Simulation summary

Compound	Symmetry	System	observed	Functional	Remark	Result
LiSrSb	P-6m2	-	-	PBEsol on HSE06 bands+SOC	-	electron mobility (directional average, 300 K) 43.26 cm² V⁻¹ s⁻¹; ab-plane electron mobility μ<sub>e</sub> at T = 300 K 40.14 cm² V⁻¹ s⁻¹; electron mobility μ<sub>e</sub> in the c direction at 300 K 49.48 cm² V⁻¹ s⁻¹; orientation-averaged mobility of holes at 300 K 81.51 cm² V⁻¹ s⁻¹; μ<sub>h</sub> (⊥ c, 300 K) 104.6 cm² V⁻¹ s⁻¹; μ<sub>h</sub> (∥ c, 300 K) 35.37 cm² V⁻¹ s⁻¹
MnP-type PtGe	-	-	formation enthalpy -90.79 kJ/mol (direct synthesis calorimetry)	LDA	doubtful: it includes the strain energy of another functional's geometry	ΔE<sub>f</sub> -0.5 eV/atom
OsPdSb	F-43m	-	-	PET-OMat-S (machine-learned potential)	-	ΔE<sub>f</sub> 0.3 eV/atom
RbLiHfF<sub>6</sub>	P312	-	-	LAK	-	volume per atom 17 A^3/atom
K2NiF4-type Ca<sub>2</sub>SiO<sub>4</sub>	-	+3% shear strain between [001] and [100]	-	MACE-MPA-0 (machine-learned potential)	without LO-TO splitting	highest optical phonon frequency at Γ 689 cm⁻¹
Zn<sub>2</sub>ZrTiO<sub>6</sub>	R3	-	-	PBEsol	-	lowest zone-center optical phonon frequency (negative if imaginary) 102.7 cm⁻¹; orientationally averaged electronic relative permittivity ε<sub>r</sub>,∞ 5.682; isotropically averaged refractive index n(λ → ∞) 2.384; Δn (n<sub>e</sub> − n<sub>o</sub>) -0.071
Cu<sub>2</sub>AlBSe<sub>4</sub>	I-4	+3% uniaxial strain along [001], other dimensions held	-	vdW-DF3-opt1	-	strain energy 5.475 meV per atom; uniaxial stress (+ tensile, − compressive) 3.420 GPa
WGa<sub>2</sub>	Cmcm	-	-	HSE06	-	ΔE<sub>f</sub> 0.0 eV/atom
Rb<sub>2</sub>KInI<sub>3</sub>Br	Pm	-	-	HSE06	-	ω<sub>max</sub>(Γ) of the simulation cell 106.9 cm⁻¹; enthalpy of mixing ΔH<sub>mix</sub> from the P2/m end members Rb<sub>2</sub>KInBr<sub>4</sub> and Rb<sub>2</sub>KInI<sub>4</sub> 3.575 meV per atom
NaLiZnGeSe<sub>4</sub>	Pc	-	-	r²SCAN	-	low-frequency dielectric constant 8
HfPt<sub>2</sub>Ga	P6<sub>3</sub>/mmc	+1.5% biaxial strain in the (11-20) plane	-	r²SCAN	-	out-of-plane strain ε<sub>⊥</sub> for the (11-20) orientation -1.450 %
MoS<sub>3</sub>	Pnma	-	-	HSE06	-	calculated bandgap energy 1.5 eV
As2OS2	P1	-	-	r²SCAN+D3(BJ)	-	ΔE<sub>f</sub> -0.5 eV/atom
Sc4PAsBi2	P2/m	+5.4% shear strain between [010] and [001]	-	r²SCAN	-	lowest zone-center optical phonon frequency (negative if imaginary) 69.40 cm⁻¹
BeHg4Se5	I-4	+2% biaxial strain in the (001) plane	-	vdW-DF2	-	strain energy 2.475 meV per atom; direction-averaged in-plane stress σ<sub>ip</sub> (positive for tension) 0.658 GPa
BaCaSi4	I-4m2	-	-	LDA	-	mean density of states in a window of roughly ±0.2 eV centred on E<sub>F</sub> 0.286 states/eV per atom